First-principles data

Task: estimate the hybrid DFT (HSE06) result for HgCr2S4 (Fd-3m).
Answer: calculated bandgap 0.99 eV
Measurements on it find an optical gap of 1.4 eV (spinel, 298 K).

Q: What does DFT-PBE give for Hf1 O8 Si1 Zr2 (I-4m2)?
A: The directional harmonic mean hole mass ⟨1/m_h*⟩⁻¹ is 7.135 m₀.

Q: What does DFT-PBEsol give for YRu3Si2 (P6/mmm)?
A: The lattice parameter a is 5.491 Å, the c-axis lattice parameter is 3.611 Å, the crystal density is 7.893 g/cm³, the average nearest-neighbor distance ⟨d_NN⟩ is 2.531 Å, the shortest center-to-vertex distance in the Si coordination polyhedron is 2.403 Å and the maximum distance from Si to its first-shell neighbors is 2.403 Å.

Q: What does DFT-PBE give for Bi2 Pt3 Se2 (I213) (+2% [110] uniaxial strain)?
A: The volume per atom is 23.4 Å^3/atom.

Task: estimate the DFT-PBEsol result for Cs1 O2 Y1 (P63/mmc).
Answer: volume per atom 17.9 Å^3/atom

Task: estimate the WC result for rhombohedral BaTiO3 ((0001) biaxial strain, ε = +3%).
Answer: strain energy E_s 21.59 meV per atom and average of the two in-plane principal stresses (tension taken as positive) 8.339 GPa

Q: What does DFT (r2SCAN) give for Li1 Na1 Pd6 (C2/m) ((001) biaxial strain, ε = -2%)?
A: The volume per atom is 14.8 Å^3/atom.

Q: What does DFT (r2SCAN) give for β-MoB (under 5 GPa pressure)?
A: The volume per atom is 10.2 Å^3/atom.
In experiments on MoB (I41/amd) at ambient pressure, the volume is 10.23 Å³/atom (diffraction).

Task: estimate the r²SCAN+rVV10 result for CsMnI3 (P63/mmc).
Answer: maximum atom-resolved spin moment 4.453 μB
Experimentally, it has an ordered moment of 3.7 μB (for Mn, at a low temperature, by neutron scattering).

Task: estimate the MACE-MPA-0 (machine-learned potential) result for Nb1 Ni6 V1 (C2/m).
Answer: volume per atom 12.0 Å^3/atom

Q: What does DFT-PBE give for Ge1 O4 Zr1 (Cmmm)?
A: The lowest zone-center optical phonon frequency (negative if imaginary) is 132.0 cm^-1.

Q: What does PBE0@PBE give for BaSrAs4O12 (P2/m)?
A: The calculated bandgap is 5.94 eV.